cubic AuMo (Pm-3m) was studied in DFT (r2SCAN), where its electronic density of states near the Fermi level (within about 0.2 eV) equals 1.451 states/eV per atom and its Fermi velocity averaged over the Fermi surface equals 3.683 10⁵ m/s.

Within PBEsol+DMFT, LiVO3 (R-3) is found to have a theoretical bandgap of 3.30 eV. Experimentally, LiVO3 (C2/c) has a band gap of 3.1 eV (powder, 295 K, diffuse reflectance).

CuCr5Se8 (F-43m) (-2.4% biaxial strain in the (001) plane) was studied in DFT (r2SCAN), where its electronic density of states near the Fermi level (within about 0.4 eV) equals 0.257 states/eV per atom, its DOS spin polarization near E_F equals 88.74 %, its largest local spin magnetic moment μ_spin equals 3.540 μ_B, its elastic strain energy equals 5.655 meV atom⁻¹ and its average in-plane normal stress (+ tensile, − compressive) equals -2.103 GPa.

Within HISS, cubic RhFeMnGe (F-43m) (biaxially strained by -0.8% in the (111) plane) (remark: doubtful: the run may have ended in a false, metastable or unconverged electronic or spin state) is found to have a net magnetic moment μ of 1.38 μB per atom.

Ti3Co7 (C2/m) was studied in DFT (PBEsol), where its theoretical density equals 8.197 g/cm³, its mean distance to the closest neighbouring atom equals 2.429 angstrom, its unit cell dimension a equals 12.98 angstrom, its b equals 3.574 angstrom, its lattice constant c equals 4.992 angstrom and its β angle of the conventional unit cell equals 103.3 deg.

monoclinic InBa2Te4 (P2_1/m) (biaxially strained by +3% in the (001) plane) was studied in DFT (r2SCAN), where its electronic density of states near the Fermi level (within about 0.4 eV) equals 0.106 states/eV per atom, its elastic strain energy equals 10.47 meV atom⁻¹ and its average in-plane normal stress (+ tensile, − compressive) equals 1.438 GPa.

tetragonal NbSi3C2Ge2 (P-4m2) was studied in OFR2, where its volume per atom equals 14.6 A^3/atom.

Sc4SeTe2 (R-3m) was studied in BEEF-vdW, where its theoretical bandgap equals 0.00 eV.

Within MACE-MPA-0 (machine-learned potential), rhombohedral HgCo2RhSc4 (R-3m) (biaxially strained by -1.2% in the (0001) plane) is found to have a volume per atom of 17.1 A^3/atom.

orthorhombic MgCu2Cl4 (Ama2) was studied in DFT (PBEsol), where its E_f equals -1.00 eV/atom.

monoclinic ZrTaCr2C4 (P2/m) (lattice fixed to that of Cr2TaNbC4) was studied in MACE-MPA-0 (machine-learned potential), where its bulk modulus B equals 320 GPa.

Within DFT (PBEsol), tetragonal dimanganese phosphide (I4/mcm) is found to have a volume per atom of 10.6 A^3/atom. Experiment gives Mn2P (P-62m) a volume of 12.26 Å³/atom (diffraction).